DFT results

With optB88-vdW, we obtain for CaMgSn₂ intermetallic (space group P4/mmm) a calculated band gap of 0.00 eV.

Calculations on ReRh intermetallic (space group P4/mmm) (+2% [110] uniaxial strain) with PET-OMAD-S (machine-learned potential) yield a volume of 14.0 Å³/atom.

Calculations on the ruthenium cobalt nickel silicide Ru₂CoNiSi₈ (space group P4mm) with MACE-MPA-0 (machine-learned potential) yield a volume of 14.1 Å³/atom.

With PBEsol, we obtain for ordered SnSe₀.₅Te₀.₅ (space group R3̄m) (using the Pb₂SeTe cell parameters) (remark: without LO-TO splitting) a highest zone-center phonon of 117 cm-1.

Calculations on cubic Laves phase Zn₂Mg with optB88-vdW yield a density of states at the Fermi level of 0.253 states/eV per atom.

With WC, we obtain for an atomically thin sheet of Ga₂In₂Se₃Te (remark: doubtful) an ionization potential of 5.12 eV.

With GFN1-xTB (tight binding), we obtain for SiGe3 (space group P-4m2) (+2.4% biaxial strain in the (001) plane) a lowest optical phonon at the zone centre (negative if imaginary) of 72.56 cm⁻¹.

With LAK, we obtain for Zr2Al3C4 (space group P63/mmc) (remark: doubtful: it includes the strain energy of another functional's geometry) a formation energy of -0.59 eV/atom.

Experiment gives unstrained PtTi3 (Pm-3n) a band gap of 0 eV (a metal, no gap). With LDA, we obtain for A15 PtTi₃ (-1.5% [111] uniaxial strain) a calculated band gap of 0.00 eV.

Calculations on AlB2-type hafnium diboride ((0001) in-plane biaxial strain of +2.4%, no out-of-plane cell relaxation) with PBEsol yield a mean distance to the nearest neighbour of 2.075 Å, a shortest distance from B to its first shell of neighbours of 1.848 Å and a longest distance from B to its first shell of neighbours of 1.848 Å.

With PW91, we obtain for an atomically thin sheet of MoSSe (remark: doubtful) an ionization potential of 5.32 eV.

Calculations on TiMoAl₆ intermetallic (space group Cmmm) with PET-MAD-S 1.6 (machine-learned potential) yield a bulk modulus of 112 GPa.